Simulation summary

1. MoRu4Co (R3, rhombohedral), +1.6% biaxial strain parallel to (0001), zero out-of-plane strain: hybrid DFT (HSE06) computed band gap 0.0 eV
2. TlPbTeBr (R3m, rhombohedral): DFT (PBEsol) (remark: doubtful) total (electronic + ionic) dielectric constant 31
3. MgTi2Ir3 (P4/mmm, tetragonal): vdW-DF (remark: doubtful: it includes the strain energy of another functional's geometry) formation energy -0.8 eV per atom
4. YGaN2 (R3m, rhombohedral): PET-OMat-S (machine-learned potential) mean atomic volume 15 Å³ per atom
5. Ag2Al2SSe3 (C2): DFT (r2SCAN) lowest q = 0 optical phonon frequency ν_opt (minus sign if imaginary) 26.25 1/cm, direction-averaged optical dielectric constant 5.898, n∞ (orientational average) 2.429
6. Cd3HgZn3S7 (R3m, rhombohedral): DFT (PBEsol) average electron effective mass 0.11 m₀
7. Sn5Ge2Pb3 (Imm2, orthorhombic): DFT (PBEsol) N(E) within ~0.2 eV of EF 0.203 states/eV per atom
8. LaYAg2 (P4/mmm, tetragonal): PET-OMat-S (machine-learned potential) bulk modulus B 56 GPa
9. LiTaOsPb (F-43m, cubic): WC hole effective mass (harmonic mean over directions) 0.485 m₀
10. Ta2WCN2 (Cm, monoclinic): hybrid DFT (HSE06) (remark: doubtful: it includes the strain energy of another functional's geometry) formation energy -0.9 eV per atom
11. thallium hexafluoroantimonate (C2/m, monoclinic): HSE06+BSE Eb (lowest direct exciton) 2.540 eV, spectral position of the lowest-energy bright exciton 3.503 eV, n at 589 nm including e–h interaction 1.618
12. ordered AlP0.6As0.4 (R3m, rhombohedral): DFT (PBEsol) birefringence Δn (ne − no) -0.003
13. ordered In0.5Al1.5Ru (P4/mmm, tetragonal): DFT (PBEsol) bulk modulus B 104 GPa
14. B2 FeV, -3% (001) biaxial strain: rSCAN (remark: doubtful) N(E) within ~0.2 eV of EF 0.931 states/eV per atom, Fermi-surface average of vF 3.609 10⁵ m/s, electron spin polarization in an energy window around EF 31.94 %, maximum site-projected spin moment 2.142 Bohr magnetons, ΔE vs. the undeformed cell 16.03 meV per atom, mean biaxial stress (tension positive) -8.021 GPa [measured: unstrained FeV (CsCl type, ordered, Pm-3m): ordered moment = 1.14 μB (for Fe, approximate, derived from sublattice moments of 80% ordered sample)]
15. CuAl2-type AgIn2: DFT-LDA mean atomic volume 21 Å³ per atom [measured: volume = 22.17 Å³/atom (diffraction)]
16. Ta4W (R-3m, rhombohedral): hybrid DFT (HSE06) (remark: without LO-TO splitting) top zone-centre optical mode 176 1/cm
17. IrO2 (P42/mnm): DFT (PBEsol) ρλ product along [001] 15.54 10⁻¹⁶ Ω m²
18. niobium oxide dibromide (C2, monoclinic): SevenNet-l3i5+D3(BJ) (machine-learned potential) mean atomic volume 23 Å³ per atom
19. PNO (Cc, monoclinic), +3% (001) biaxial strain: revTPSS computed band gap 5.2 eV
20. silicon diselenide (P3_221, trigonal): DFT-LDA lowest q = 0 optical phonon frequency ν_opt (minus sign if imaginary) 34.47 1/cm, direction-averaged optical dielectric constant 8.666, n∞ (orientational average) 2.944, birefringence Δn (ne − no) 0.337
21. SnSTe (P63mc), -1% uniaxial strain along [1-100]: HSE06+D3(BJ) mean atomic volume 25 Å³ per atom
22. Au2CrO2 (P-3m1, trigonal), +1% (0001) biaxial strain: r2SCAN+rVV10 (remark: doubtful: the k-mesh, or the interpolation on it, may be too coarse) total magnetic moment per atom 0.5 Bohr magnetons per atom
23. Zr4PdAu (P4/mmm, tetragonal): DFT (r2SCAN) ρλ product along [001] 31.63 10⁻¹⁶ Ω m²
24. La2Mn2O3Te2 (I4/mmm, tetragonal), -2.4% (100) biaxial strain: hybrid DFT (HSE06) total magnetic moment per atom 0.0 Bohr magnetons per atom